Simulation summary

SrZn2SnGe in I4mm
functional: PET-OMAD-S (machine-learned potential)
min. optical phonon freq. at Γ (imag. as negative): -58.10 cm⁻¹

ScZrCoZn in P4mm, +3% shear, axes [001] and [100]
functional: PET-OMat-S (machine-learned potential)
E_strained − E_unstrained: 1.905 meV per atom
τ: 1.182 GPa

Ba3SrHf2Se8 in C2
functional: MACE-MPA-0 (machine-learned potential)
formation energy per atom: -1.7 eV per atom

AlTiZnGa in Pmmm
functional: r²SCAN
λ: 0.159
mean free path of electrons at room temperature: 20.72 nm

Zr3S3Se2Te in Cm, -1.5% isotropic strain within the (001) plane
functional: rVV10
V/N: 25 Å³/atom

AlCu in P6/mmm, uniaxial strain ∥ [1-100]: +2.4%
functional: r²SCAN+D4
V/N: 15 Å³/atom
expt.: unstrained AlCu (C2/m): volume 14.03 Å³/atom (diffraction)

Ag2PbCdCl6 in R3
functional: r²SCAN
remark: without LO-TO splitting
highest Γ-point phonon frequency: 246 cm⁻¹

Ca2Fe2Ge2C in C2/m
functional: HSE
V/N: 16 Å³/atom

L12 PtNi3 in Pm-3m, +2% biaxial strain in the (110) plane
functional: PET-OMat-S (machine-learned potential)
min. optical phonon freq. at Γ (imag. as negative): 137.7 cm⁻¹

In2GaAlP3As in Cm, same cell size and shape as In2GaAlP3Sb
functional: HSE
calculated band gap: 1.4 eV

TiSn2S5Se in P3m1
functional: LDA (VWN)
remark: doubtful: the gap is so narrow that the bands may be crossed or inverted
calculated band gap: 0.0 eV

Heusler VNi2Sn in Fm-3m
functional: HSE
V/N: 14 Å³/atom
expt.: volume 13.74 Å³/atom (diffraction)

Ga2AlP2As in I-4m2
functional: RS-DDH
calculated band gap: 2.0 eV

Ca2PdCu in Fm-3m
functional: HSE
min. optical phonon freq. at Γ (imag. as negative): 58.28 cm⁻¹

GdScO2 in R-3m
functional: r²SCAN
min. optical phonon freq. at Γ (imag. as negative): 80.91 cm⁻¹

Rb2Mg2AsSb in P4mm
functional: PET-OMat-S (machine-learned potential)
V/N: 32 Å³/atom